CsAuTe (Pmma); r2SCAN+rVV10; mean atomic volume: 38.9 Å³ per atom; vs measured: volume = 39.55 Å³/atom (diffraction)
Zr6AgIn (Pm-3); r²SCAN; mean atomic volume: 21.8 Å³ per atom
Mn19Ge12 (C2); r²SCAN; mean atomic volume: 15.4 Å³ per atom
BaSiO3 (P21/c); r²SCAN; mean atomic volume: 15.4 Å³ per atom